Calculations on Si (single point on the r2SCAN geometry) with r2SCAN with independent particles and HSE06's gap, where absorption reaches 1 per μm (remark: by direct transitions alone, 2.17 eV above the indirect gap) yield a theoretical optical band gap of 3.31 eV. As measured, it has a band gap of 1.11 eV (diamond, 298 K).
Calculations on Mn3O4 (I41/amd) (on the r2SCAN+U structure) with r2SCAN+U with independent particles and HSE06's gap, where absorption reaches 1 per μm yield a theoretical optical band gap of 2.80 eV.
With G0W0 and the Bethe-Salpeter equation, for the lowest exciton, which may be dark or indirect, we obtain for tetragonal TiAg2Cs2S4 (P4_2/mcm, no. 132) (geometry from r2SCAN plus rVV10 nonlocal correlation) (remark: estimated for the indirect exciton, with the direct one at 2.76 eV) a theoretical optical band gap of 2.35 eV. As measured, it has an optical gap of 2.44 eV (at an unstated temperature, from optical measurements).
Calculations on zinc-blende BeS (F-43m, no. 216) (single point on the r2SCAN geometry) with r2SCAN with independent particles and HSE06's gap, where absorption reaches 1 per μm (remark: by direct transitions alone, 2.71 eV above the indirect gap) yield a theoretical optical band gap of 6.79 eV. As measured, it has a band gap of 5.5 eV.
Calculations on orthorhombic ZnCs2Ge3Te8 (P2_12_12_1, no. 19) (geometry from r2SCAN plus rVV10 nonlocal correlation) with r2SCAN+rVV10 with independent particles and HSE06's gap, where absorption reaches 1 per μm yield a theoretical optical band gap of 1.33 eV. Experimentally, it has a band gap of 1.07 eV (orthorhombic).
Calculations on monoclinic Nb2CuTl3Se12 (P2_1/c, no. 14) (geometry from r2SCAN plus rVV10 nonlocal correlation) with r2SCAN+rVV10 with independent particles and HSE06's gap, where absorption reaches 1 per μm yield a theoretical optical band gap of 1.73 eV.
With r2SCAN with independent particles and HSE06's gap, where absorption reaches 1 per μm, we obtain for MgAl2O4 spinel (Fd-3m) (on the r2SCAN structure) a theoretical optical band gap of 7.19 eV.
With G0W0 and the Bethe-Salpeter equation, for the lowest exciton, which may be dark or indirect, we obtain for trigonal Bi2Cs3I6Cl3 (P-3m1, no. 164) (geometry from r2SCAN plus rVV10 nonlocal correlation) a theoretical optical band gap of 3.19 eV. Experimentally, Bi2Cs3I6Cl3 (P-3m1) has a band gap of 2.07 eV.
With G0W0 and the Wannier-Mott model, for the lowest exciton, which may be dark or indirect, we obtain for tetragonal SnCdTl2Se4 (I-42m, no. 121) (geometry from r2SCAN plus rVV10 nonlocal correlation) (remark: with the binding by the Wannier–Mott model) a theoretical optical band gap of 1.52 eV. Experimentally, SnCdTl2Se4 (I-42m) has a band gap of 1.39 eV (optical).
With G0W0 and the Wannier-Mott model, for the lowest exciton, which may be dark or indirect, we obtain for trigonal Zn2CaN2 (P-3m1, no. 164) (single point on the r2SCAN geometry) (remark: with the binding by the Wannier–Mott model) a theoretical optical band gap of 1.90 eV. When Zn2CaN2 (P-3m1) is measured, the band gap is 1.92 eV (trigonal, isostructural to CaMg2N2, ceramic, 300 K, photoluminescence).
With r2SCAN with independent particles and HSE06's gap, where absorption reaches 1 per μm, we obtain for marcasite FeTe2 (Pnnm, no. 58) (single point on the r2SCAN geometry) (remark: by direct transitions alone, 0.65 eV above the indirect gap) a theoretical optical band gap of 1.74 eV. Experimentally, it has a band gap of 0.92 eV (marcasite, polycrystal, thermal gap, from data above 600 K).
With r2SCAN with independent particles and HSE06's gap, where absorption reaches 1 per μm, we obtain for LaCuOSe (P4/nmm) (on the r2SCAN structure) a theoretical optical band gap of 2.85 eV. In the lab, it shows a band gap of 2.8 eV (direct).